formula  space group  system  observed  functional  remark  result
Ga2NP  P3m1  -  -  r2SCAN+rVV10  doubtful: it includes the strain energy of another functional's geometry  formation enthalpy -0.4 eV per atom
rock-salt TiN  Fm-3m  +2% uniaxial strain along [001]  -  PW91  -  lowest q = 0 optical phonon frequency ν_opt (minus sign if imaginary) 446.6 cm-1
ScAgO3  Pm-3m  -  -  DFT-PBEsol  -  K_0 165 GPa
HfWCSi  R3m  -3% (0001) biaxial strain  -  DFT (LDA)  -  electronic DOS in a window of about ±0.2 eV centered on the Fermi energy 0.615 states/eV per atom; ⟨v_F⟩ 4.133 10⁵ m/s
CsLaMoO5  P4/nmm  -  -  DFT-r2SCAN  doubtful: it includes the strain energy of another functional's geometry  formation enthalpy -2.8 eV per atom
InGa2Al2N5  Cm  -  -  DFT-PBEsol  -  m_e* 0.20 m₀
MnWCoNi  Fmmm  +1.5% (001) biaxial strain  -  DFT-PBE  doubtful: it includes the strain energy of another functional's geometry  E(ε) − E(0) -16.61 meV atom⁻¹
Mg3SiO5  R3m  -  -  PBE+D3(BJ)  doubtful: it includes the strain energy of another functional's geometry  formation enthalpy -2.7 eV per atom
platinum diselenide  -  nanosheet, uniaxial strain of +2.4% in the sheet plane, transverse to the shortest primitive vector  -  GLLB-SC  doubtful  m_e* 0.31 m₀
defect chalcopyrite mercury gallium selenide  -  -  -  DFT-PBEsol  -  m_e* 0.10 m₀
alpha-cristobalite silica  -  +2.4% (001) biaxial strain  -  DFT-PBE  -  E(ε) − E(0) 2.253 meV atom⁻¹; mean in-plane stress σ_∥ (positive = tensile) 1.293 GPa
Ga2Al2PAs3  P-4m2  -  -  DFT-PBEsol  -  mean atomic volume 22 Å³/atom
MgZnTe2  P3m1  +3% (11-20) biaxial strain  -  DFT-PBEsol  doubtful  orientationally averaged electronic relative permittivity ε_r,∞ 7.336; static refractive index n(0) averaged over directions 2.708
klockmannite copper(II) selenide  -  under uniaxial strain of +1% in the [0001] direction  -  DFT-PBEsol  -  electronic DOS in a window of about ±0.4 eV centered on the Fermi energy 0.327 states/eV per atom; E(ε) − E(0) 0.731 meV atom⁻¹; uniaxial stress σ (positive in tension) 1.274 GPa
tin disulfide  I-42d  -  SnS2 (P-3m1): highest zone-centre phonon = 339 cm⁻¹ (single crystal, room-temperature far-infrared reflectivity)  DFT-PBE  doubtful; without LO-TO splitting  highest Γ-point phonon frequency 338 cm-1
Sc3Ga2N5  C2/m  -  -  PET-OMAD-S (machine-learned potential)  -  lowest q = 0 optical phonon frequency ν_opt (minus sign if imaginary) 105.7 cm-1
Sc3YGaN5  R3m  -  -  PET-MAD-S 1.6 (machine-learned potential)  without LO-TO splitting  highest Γ-point phonon frequency 661 cm-1
Ru3Rh  P-6m2  -  -  MACE-MPA-0 (machine-learned potential)  -  formation enthalpy 0.0 eV per atom
ZnSnO2  P4mm  -  -  HSE06@PBE  -  calculated minimum direct band gap 2.425 eV
InGa2AlP4  R3m  -  -  DFT-PBEsol  -  crystal density 3.918 g/cc; mean nearest-neighbour distance 2.376 angstrom; cell parameter a 3.925 angstrom; c lattice constant 38.61 angstrom; mean distance d_avg of the 4 nearest atoms from the P site 2.408 angstrom
P2Te2S  -  nanosheet  -  DFT-HSE06  -  calculated minimum direct band gap 1.158 eV
barium hexafluorogermanate  R-3m  +0.8% (0001) biaxial strain  unstrained BaGeF6 (R-3m): volume = 13.63 Å³/atom (diffraction)  WC  -  mean atomic volume 14 Å³/atom
Mg2CdZnO4  P3m1  ordering with P3m1 symmetry, 10% of pairs unlike  -  PBE+D3(BJ)  doubtful: it includes the strain energy of another functional's geometry  E − E(P3m1 order, 40% unlike pairs) 6.425 meV atom⁻¹
Ge5Si3  P3m1  +3% biaxial strain in (0001), no Poisson relaxation  -  DFT-PBE  doubtful  E(ε) − E(0) 21.28 meV atom⁻¹
W2SeTe3  P3m1  [11-20] axis strained by +2.4%, remaining dimensions unchanged  -  DFT (LDA)  -  calculated E_gap 0.6 eV
ilmenite magnesium metastannate  -  -  -  DFT-PBE  -  mean atomic volume 12 Å³/atom
Sc3AlN4  P-43m  [110] axis strained by +1.5%, remaining dimensions unchanged  -  GW (G₀W₀@PBE)  -  calculated E_gap 3.4 eV
alpha-zirconium monosilicide  Pnma  -  formation enthalpy = -35.3 kcal/mol (B27, 298 K)  PET-MAD-S 1.6 (machine-learned potential)  -  formation enthalpy -1.0 eV per atom
hexagonal Ni2In  -  -  -  LAK  doubtful: the average over energy may be far from the value at the Fermi level itself, and can even change the other way  electronic DOS in a window of about ±0.2 eV centered on the Fermi energy 0.607 states/eV per atom
tantalum pentoxide  Cmmm  under uniaxial strain of +1.5% in the [010] direction  unstrained Ta2O5 (orthorhombic): band gap = 4.1 eV  GLLB-SC  -  calculated E_gap 4.5 eV
Mn2PtPd5  P4/mmm  -1.6% (110) biaxial strain  -  DFT-PBEsol  -  mean atomic volume 14 Å³/atom
Mg7Li  P-6m2  -1.5% (0001) biaxial strain  -  DFT-PBEsol  -  electronic DOS in a window of about ±0.2 eV centered on the Fermi energy 0.389 states/eV per atom; E(ε) − E(0) 3.134 meV atom⁻¹; mean in-plane stress σ_∥ (positive = tensile) -1.282 GPa